DFT results

| Compound | Space group | System | Functional | Result | experiment |
|---|---|---|---|---|---|
| Mo2AsN | P-6m2 | - | r2SCAN | formation energy from the elements -0.2 eV per atom | - |
| fluorite-type In<sub>2</sub>Au | - | - | r2SCAN | volume per atom 24 A^3/atom | volume = 22.91 Å³/atom (diffraction) |
| CdO | #225 | under an applied pressure of 8 GPa | BLYP | volume per atom 13 A^3/atom | CdO (Fm-3m) at ambient pressure: volume = 12.94 Å³/atom (diffraction) |
| Ni<sub>3</sub>Si | #221 | under an applied pressure of 1.5 GPa | AM05 | volume per atom 10 A^3/atom | - |